Computed values

* LiCaSb (space group P4/nmm): PET-MAD-S 1.6 (machine-learned potential) C44 29.81 GPa, VRH Poisson's ratio 0.215, polycrystalline longitudinal elastic wave velocity v_l 4.420 km/s, transverse wave speed c_T in a polycrystalline solid 2.663 km/s, Debye temperature Θ_D from the average sound velocity 299.6 K
* InAl₂Ga₂PAs₄ (space group Cm, #8): DFT-PBEsol formation energy -0.35 eV per atom
* ScTaC2 (space group R-3m): DFT-HSE06 minimum optical phonon frequency ω_min at the Γ point (imaginary modes negative) 175.7 1/cm
* Si (space group C2/m, #12), uniaxial strain ε = +1% along [100]: DFT-PBEsol (remark: without LO-TO splitting) highest Γ-point phonon frequency 531 1/cm; vs experiment: unstrained Si (diamond cubic, Fd-3m): highest zone-centre phonon 520 cm⁻¹ (single crystal, micro-Raman)
* Sn₂GeSi (space group P4̄m2, #115): PET-OMAD-S (machine-learned potential) bulk modulus B 54 GPa
* Pb₂Ge₂STe₃ (space group R3m, #160): DFT-r2SCAN minimum optical phonon frequency ω_min at the Γ point (imaginary modes negative) 26.87 1/cm
* MnCo (space group Pm3̄m, #221), +3.6% biaxial strain parallel to (110), zero out-of-plane strain: MEAM (force field) E(ε) − E(0) 32.86 meV/atom, average in-plane stress (tensile positive) 11.70 GPa
* CdSiN₂ (space group I4̄2d, #122), +1.2% (001) biaxial strain: DFT (LDA) (remark: without LO-TO splitting) highest Γ-point phonon frequency 904 1/cm